Simulation summary

When trigonal ordered Sn1.5Si3.5C [P3m1, no. 156] is calculated with r²SCAN, the density of states N(E) averaged over approximately E_F ± 0.4 eV is 0.193 states/eV per atom.
We ran GGA-PBE on lacunar spinel V4AlS8 [F-43m, no. 216] (+1.12% shear strain between [001] and [110]) and found that its density of states N(E) averaged over approximately E_F ± 0.4 eV is 0.406 states/eV per atom, its degree of spin polarisation around E_F is -27.85 %, its max. atomic spin moment m_s is 1.228 μ_B, its energy relative to the unstrained structure is 0.367 meV per atom and its stress in shear is 0.573 GPa.
We ran DFT-LDA on W2SeTe3 [Pm] (+1.5% uniaxial strain along [010]) and found that its density of states N(E) averaged over approximately E_F ± 0.4 eV is 0.272 states/eV per atom.
When W3Hf5Si6Ge2 [Pmm2] is calculated with GGA-PBE, the density of states N(E) averaged over approximately E_F ± 0.4 eV is 0.432 states/eV per atom.
When TaVCN [P31m] (+1.5% uniaxial strain along [11-20]) is calculated with revTPSS, the density of states N(E) averaged over approximately E_F ± 0.4 eV is 0.624 states/eV per atom.
When tetragonal La1 Li1 O7 P2 [I-4m2, no. 119] is calculated with revPBE (remark: doubtful), the density of states N(E) averaged over approximately E_F ± 0.4 eV is 0.049 states/eV per atom.
When orthorhombic Ge1 Mo1 Ni1 Si1 [Pmm2, no. 25] is calculated with GGA-PBE, the density of states N(E) averaged over approximately E_F ± 0.4 eV is 0.549 states/eV per atom.
When CaCl2-type VO2 [Pnnm] is calculated with PW91, the density of states N(E) averaged over approximately E_F ± 0.4 eV is 0.523 states/eV per atom, the degree of spin polarisation around E_F is 80.05 % and the max. atomic spin moment m_s is 1.007 μ_B.
When trigonal ordered NbS1.25Se0.75 [P3m1, no. 156] (+3% biaxial strain in the (0001) plane) is calculated with LDA (VWN) (remark: doubtful), the density of states N(E) averaged over approximately E_F ± 0.4 eV is 0.730 states/eV per atom.
When trigonal Al6 N5 P1 [P3m1, no. 156] is calculated with GGA-PBEsol, the density of states N(E) averaged over approximately E_F ± 0.4 eV is 0.095 states/eV per atom.
We ran GGA-PBE on rhombohedral Sb [R-3m] (started as R-3m) (remark: doubtful) and found that its density of states N(E) averaged over approximately E_F ± 0.4 eV is 0.203 states/eV per atom.
When hexagonal La1 Si2 Zn3 [P6/mmm, no. 191] (started as P63/mcm) is calculated with GGA-PBEsol, the density of states N(E) averaged over approximately E_F ± 0.4 eV is 0.440 states/eV per atom and the E − E(P6/mmm) is 2.72 meV per atom.
We ran GGA-PBE on HfGe2NbO8 [C222] (+2.4% uniaxial strain along [010]) and found that its density of states N(E) averaged over approximately E_F ± 0.4 eV is 0.228 states/eV per atom, its energy relative to the unstrained structure is 1.981 meV per atom and its uniaxial normal stress (compression negative) is 2.294 GPa.
We ran GGA-PBE on Ta3WC4 [P2/m] and found that its density of states N(E) averaged over approximately E_F ± 0.4 eV is 0.336 states/eV per atom and its total energy with respect to the C2/c-ordered phase is 1.536 meV per atom.
We ran GGA-PBE on monoclinic Hf2 Mo1 N6 Ti3 [Cm, no. 8] and found that its density of states N(E) averaged over approximately E_F ± 0.4 eV is 0.406 states/eV per atom.
When V2TaTiC4 [P2/c] (+0.75% biaxial strain in the (100) plane) is calculated with GGA-PBE, the density of states N(E) averaged over approximately E_F ± 0.4 eV is 0.438 states/eV per atom, the energy relative to the unstrained structure is 2.068 meV per atom and the mean in-plane stress σ_∥ (positive = tensile) is 4.441 GPa.
When tetragonal Mn2 Pd1 Zn1 [P4/mmm, no. 123] (-0.5% biaxial strain in the (001) plane) is calculated with GGA-PBE, the density of states N(E) averaged over approximately E_F ± 0.4 eV is 0.797 states/eV per atom, the max. atomic spin moment m_s is 3.665 μ_B, the energy relative to the unstrained structure is 0.075 meV per atom and the mean in-plane stress σ_∥ (positive = tensile) is -0.089 GPa.
When C14 TaMn2 is calculated with GGA-PBE, the density of states N(E) averaged over approximately E_F ± 0.4 eV is 1.411 states/eV per atom.
When Zr2CN [C2/c] is calculated with GGA-PBE, the density of states N(E) averaged over approximately E_F ± 0.4 eV is 0.241 states/eV per atom.
When Si6C [R3m] (-1.5% uniaxial strain along [11-20]) is calculated with GGA-PBEsol, the density of states N(E) averaged over approximately E_F ± 0.4 eV is 0.122 states/eV per atom, the energy relative to the unstrained structure is 1.531 meV per atom and the uniaxial normal stress (compression negative) is -1.931 GPa.
When trigonal C6 Ta5 V1 [P-3m1, no. 164] (+1.5% uniaxial strain along [11-20]) is calculated with GGA-PBE, the density of states N(E) averaged over approximately E_F ± 0.4 eV is 0.372 states/eV per atom, the energy relative to the unstrained structure is 3.300 meV per atom and the uniaxial normal stress (compression negative) is 6.928 GPa.
Experimentally, unstrained Co3 Y1 (R-3m) has an ordered moment of 0.8 μB (single crystal, for Co, polarised neutron diffraction). When rhombohedral Co3 Y1 [R-3m, no. 166] (-1.6% biaxial strain in the (0001) plane) is calculated with GGA-PBEsol, the density of states N(E) averaged over approximately E_F ± 0.4 eV is 1.337 states/eV per atom, the degree of spin polarisation around E_F is -50.79 %, the max. atomic spin moment m_s is 1.331 μ_B and the mean in-plane stress σ_∥ (positive = tensile) is -3.807 GPa.
We ran LAK on monoclinic ordered W0.75Mo0.25S0.5Te1.5 [Pm, no. 6] (-3.6% uniaxial strain along [100]) and found that its density of states N(E) averaged over approximately E_F ± 0.4 eV is 0.181 states/eV per atom.
We ran DFT-LDA on trigonal Nb3 Re1 S4 Se4 [P3m1, no. 156] and found that its density of states N(E) averaged over approximately E_F ± 0.4 eV is 0.668 states/eV per atom.